Computed values

DFT (r2SCAN) predicts that lanthanum(III) tungstate [C2/c, #15] (window: 700 1400) has a frequency of the most intense Raman mode in the 700–1400 cm⁻¹ range of 939 cm-1, a differential Raman cross-section per unit volume of the most intense peak between 700 and 1400 cm⁻¹ of 194.6 10⁻⁹ per cm and steradian, a combined scattering efficiency of all Raman peaks from 700 to 1400 cm⁻¹ (longitudinal optical phonons omitted) of 488.1 10⁻⁹ per cm and steradian, a fraction of the full spectrum's integrated Raman intensity due to the strongest line from 700 to 1400 cm⁻¹ of 18 % and a maximum phonon frequency ω_max at the Gamma point (no NAC) of 959 cm-1. Experimentally, La2W3O12 (C2/c) has a highest zone-centre phonon of 950 cm⁻¹ (alpha, modulated scheelite-type, powder, 300 K, Raman scattering).